Calculated properties

- Pb₃S₂Se (C2/m, No. 12), substitutional Bi impurity at the Pb site (Bi_Pb) (next to 3 S and 3 Se), 5.56% Bi substitution: GGA-PBEsol a-axis length 18.37 Å, unit-cell parameter b 4.210 Å, c-axis lattice parameter 8.467 Å, average distance from the dopant site to its 6 nearest neighbors 2.905 Å, per-atom volume change ΔV/V0 -0.160 %
- ordered Sb₂Se₁.₅Te₁.₅ (P1, No. 1), substitutional Bi impurity at the Te site (Bi_Te) (site 3 of 3), substituted fraction x = 1/9: PBE+D3(BJ) a-axis length 4.142 Å, unit-cell parameter b 7.161 Å, c-axis lattice parameter 9.944 Å, average distance from the dopant site to its 6 nearest neighbors 3.092 Å, per-atom volume change ΔV/V0 -0.659 %
- PbGe₃O₈ (Immm, No. 71), substitutional Ga impurity at the Ge site (Ga_Ge) (site 2 of 2), substituted fraction x = 1/6: GGA-PBEsol a-axis length 6.083 Å, unit-cell parameter b 6.435 Å, c-axis lattice parameter 6.554 Å, average distance from the dopant site to its 6 nearest neighbors 1.983 Å, per-atom volume change ΔV/V0 1.080 %
- Bi2O2Te (I4/mmm), P substituting for O, 25% P: GGA-PBEsol a-axis length 4.117 Å, c-axis lattice parameter 12.80 Å, average distance from the dopant site to its 4 nearest neighbors 2.584 Å, per-atom volume change ΔV/V0 9.163 %
- ordered InGa₀.₅Al₀.₅O₃ (R3, No. 146): GGA-PBE a-axis length 5.257 Å, c-axis lattice parameter 13.78 Å
- TaW₂MoSe₈ (tantalum tungsten molybdenum selenide) (Pmm2, No. 25): PBE+D3(BJ) a-axis length 3.319 Å, unit-cell parameter b 12.66 Å, c-axis lattice parameter 5.751 Å
- zinc-blende BP (F-43m), S substituting for P, 1 in 27: r²SCAN a-axis length 4.530 Å, average distance from the dopant site to its 4 nearest neighbors 1.992 Å, per-atom volume change ΔV/V0 -0.102 %
- cubic STO, substitutional Ag impurity at the Sr site (Ag_Sr), substituted fraction x = 1/8: GGA-PBEsol a-axis length 3.883 Å, average distance from the dopant site to its 12 nearest neighbors 2.793 Å, per-atom volume change ΔV/V0 -0.311 %
- ordered W₀.₅Mo₀.₅Se₁.₅Te₀.₅ (P3m1, No. 156), substitutional As impurity at the Te site (As_Te) (next to 3 Mo), substituted fraction x = 1/6: PBE+D3(BJ) a-axis length 3.315 Å, c-axis lattice parameter 25.83 Å, average distance from the dopant site to its 3 nearest neighbors 2.577 Å, per-atom volume change ΔV/V0 -1.274 %
- Na₂CdCl₄ (sodium cadmium chloride) (Pbam, No. 55): GGA-PBEsol a-axis length 6.977 Å, unit-cell parameter b 11.82 Å, c-axis lattice parameter 3.912 Å, mass density 3.090 g/cc, average nearest-neighbor distance 2.658 Å, smallest interatomic separation 2.566 Å
- YLuSi₂O₇ (C2, No. 5): GGA-PBE a-axis length 6.830 Å, unit-cell parameter b 8.928 Å, c-axis lattice parameter 4.754 Å, lattice angle β of the conventional cell 102.1 degrees
- V₂AlO₄ (vanadium aluminum oxide) (I4₁/amd, No. 141), substitutional Nb impurity at the vanadium site (Nb_V), substituted fraction x = 1/8: GGA-PBE a-axis length 5.878 Å, c-axis lattice parameter 8.336 Å, average distance from the dopant site to its 6 nearest neighbors 2.145 Å, per-atom volume change ΔV/V0 1.421 %
- Ti4Nb3Al9 (P4/mmm): r²SCAN a-axis length 5.617 Å, c-axis lattice parameter 8.195 Å [expt.: a = 5.607, c = 8.27 Å (X-ray diffraction)]
- TiReSi (P31m), Mo substituting for Re, 1 in 9: GGA-PBEsol a-axis length 6.767 Å, c-axis lattice parameter 3.210 Å, average distance from the dopant site to its 4 nearest neighbors 2.475 Å, per-atom volume change ΔV/V0 0.462 %
- ordered Ge₀.₅Si₂Sn₀.₅C₂ (R3m, No. 160), substitutional B impurity at the C site (B_C) (site 3 of 4), 8.33% B substitution: r²SCAN a-axis length 3.312 Å, c-axis lattice parameter 42.19 Å, average distance from the dopant site to its 4 nearest neighbors 1.999 Å, per-atom volume change ΔV/V0 1.877 %
- TiTaC2 (P4/mmm), Zr substituting for Ta, 1 in 8: r²SCAN a-axis length 3.130 Å, c-axis lattice parameter 4.415 Å, average distance from the dopant site to its 6 nearest neighbors 2.253 Å, per-atom volume change ΔV/V0 1.160 %